| formula | symmetry | case | theory | remark | result | experiment |
|---|---|---|---|---|---|---|
| TiSi | Cmmm | neutral vacant titanium site, 32-atom supercell, Ti-rich conditions | BEEF-vdW | - | defect formation energy 1.5 eV | - |
| CoNi4Cu5 | C2/m | - | WC | - | density of states within about 0.2 eV of the Fermi level 1.020 states/eV per atom; spin polarisation near the Fermi level -63.74 %; largest spin moment on one atom 1.703 μB | - |
| Mg3RhCu2 | P4/mmm | (110)-oriented surface, 11.1 Å thick | r²SCAN+SOC | doubtful | density of states within about 0.2 eV of the Fermi level 0.463 states/eV per atom | - |
| BeZn4S3Te2 | R3m | (11-20)-oriented surface, 7.9 Å thick | DFT-PBEsol | - | surface energy 0.2 J/m2 | - |
| In4Bi | C2/m | (010)-oriented surface, 9.4 Å thick | rMS-RPBEl | - | density of states within about 0.2 eV of the Fermi level 0.494 states/eV per atom | - |
| MgCdPt4Ga2 | Cmmm | - | OFR2 | doubtful: the cell and its end members may not have kept one structure | energy of mixing from MgPt2Ga and CdPt2Ga in the I4/mmm structure 4.653 meV/atom | - |
| ScAg8Zn4 | C2/m | neutral vacant silver site (12-fold site), 26-atom supercell, referenced to the pure elements | TM | doubtful: it includes the strain energy of another functional's geometry | defect formation energy 1.2 eV | - |
| Rh2CoAl4 | P4/mmm | neutral antisite aluminum on the cobalt sublattice, 28-atom supercell, referenced to the pure elements | DFT-PBEsol | - | defect formation energy 1.4 eV | - |
| Ca2Ag | I4/mcm | neutral O interstitial, 24-atom cell | SG4 | - | density of states within about 0.4 eV of the Fermi level 0.702 states/eV per atom | - |
| Rb2KAt3 | P-3m1 | neutral Rb vacancy, 24-atom cell, from the pure elements | DFT-r2SCAN | - | defect formation energy 4.4 eV | - |
| K2CdCl4 | C2/m | - | MACE-MPA-0 (machine-learned potential) | - | volume 29 Å³/atom | - |
| In2CrTeO8 | Cmmm | (010) surface, 3.4 Å film | MS0 | doubtful: it includes the strain energy of another functional's geometry | surface energy 0.8 J/m2 | - |
| Sr2SnO2S2 | C2/m | (010)-oriented surface, 3.8 Å thick | DFT-HSE06 | - | surface energy 0.5 J/m2 | - |
| Ru4PdSi5 | P4/mmm | - | mBEEF | - | density of states within about 0.2 eV of the Fermi level 0.179 states/eV per atom | - |
| open-framework Si (Si24) | - | - | SG4 | - | theoretical widest gap near the Fermi level 0.335 eV; theoretical gap between filled and empty levels 0.335 eV | band gap 1.29 eV (powder, optical absorption edge) |
| InGa3S4 | R3m | neutral vacant sulfur site (site 2 of 4), 32-atom supercell, referenced to the pure elements | r²SCAN+D3(BJ)-ATM | - | defect formation energy 2.2 eV | - |
| MnFe2Ni9 | Cmmm | Ag substituting for Ni (site 4 of 4), 11.1% Ag | LDA (VWN) | - | density of states within about 0.4 eV of the Fermi level 0.875 states/eV per atom; spin polarisation near the Fermi level -40.55 %; net spin moment of the cell 13.86 μB; largest spin moment on one atom 3.363 μB | - |
| PbC2N2S2 | C2/c | neutral N-on-S antisite, 28-atom cell | DFT-HSE06 | - | mean outward shift of the defect site's first shell of neighbours 0.017 Å; largest shift of a host atom 0.270 Å | - |
| FeGa5 | I4/mcm | aluminum on the iron site, 1 out of 8 | DFT-PBEsol | - | substitution energy 0.8 eV | - |
| CdZn4S2Se3 | Imm2 | (100) surface, 5.9 Å film | DFT-HSE06 | - | ionization energy 6.3 eV | - |
| CaRhZn | Pnma | (010)-oriented surface, 8.7 Å thick | rMS-RPBEl | - | density of states within about 0.2 eV of the Fermi level 0.392 states/eV per atom | - |
| Ti2GaC MAX phase | P63/mmc | nitrogen on the carbon site, 1 out of 8 | DFT-PBEsol | - | density of states within about 0.4 eV of the Fermi level 0.370 states/eV per atom | - |
| OsHCl6 | C2/m | - | HSE06+D3 | - | largest spin moment on one atom 2.047 μB | - |
| Sc4TeSe3 | Pm-3m | - | DFT-r2SCAN | - | energy of formation -1.6 eV/atom | - |
| PdCrO4 | I41md | (110)-oriented surface, 8.9 Å thick | DFT-HSE06 | doubtful: it includes the strain energy of another functional's geometry | surface energy 1.0 J/m2 | - |
| CsCl-type ZrCo | - | (110)-oriented surface, 13.3 Å thick | DFT-PBEsol | not the ground state | theoretical band gap 0.0 eV | - |
| IrP2 | P21/c | - | DFT (LDA) | - | median energy of the optical transitions 4.205 eV | - |
| SrNbNO2 | I4cm | (100)-oriented surface, 11.1 Å thick | DFT-r2SCAN | - | electron affinity 2.9 eV | - |
| InGa4P4As | R3m | - | DFT-HSE06 | - | theoretical widest gap near the Fermi level 1.772 eV; theoretical gap between filled and empty levels 1.772 eV | - |
| TaIr3 | R-3m | - | HSE12s | - | density of states within about 0.4 eV of the Fermi level 0.286 states/eV per atom | - |
| Fr2NiCl6 | Fm-3m | - | EV93 | - | theoretical band gap 1.0 eV | - |
| L21 NbRu2Al | - | bismuth on the niobium site, with 12.5% bismuth | DFT-r2SCAN | - | lattice constant a 6.174 Å; mean distance from the doped site to its 8 nearest neighbours 2.702 Å; change in volume per atom 0.957 % | - |